Simulation summary

At the HSEsol level, a 2D sheet of sodium bismuth chloride NaBiCl₄ (C2/m) (2-layer) shows a calculated bandgap energy of 3.64 eV.
At the DFT (PBE) level, the (101) surface of AuTl₂ intermetallic (I4/mcm) (11.1 Å slab) shows a calculated bandgap energy of 0.00 eV. In experiments on bulk AuTl2 (CuAl2 type (C16), metastable, I4/mcm), the band gap is 0 eV (a metal, no gap).
According to SCAN, the lithium hafnium zirconium oxide Li₄HfZrO₆ (C2) has a calculated bandgap energy of 4.66 eV.
At the SCAN level, a 2D sheet of zirconium molybdenum sulfide ZrMo₂S₆ (Cm) (2-layer) shows a calculated bandgap energy of 0.00 eV.
At the HSE06@PBE level, the (112̄0) surface of indium gallium aluminum arsenide InGaAlAs₃ (P3m1) (8.3 Å slab) shows a calculated bandgap energy of 1.78 eV.
According to DFT (PBE), Ba2ZrTiO6 (Fm-3m) has a calculated bandgap energy of 2.39 eV. Experiment gives Ba2ZrTiO6 (alloy, Pm-3m) a band gap of 3.3 eV (diffuse reflectance).
According to optB88-vdW, the (001) surface of ZnSnO3 (C2/m) (18.0 Å film) has a calculated bandgap energy of 1.16 eV. Measurements on bulk ZnSnO3 (R-3) find a band gap of 3.7 eV (powder, optical absorption).
According to HSEsol, the zinc-blende CdSe (110) surface (F4̄3m) (8.8 Å slab) has a calculated bandgap energy of 2.16 eV. Experimentally, bulk CdSe (sphalerite, F-43m) has a band gap of 1.7 eV (300 K, direct).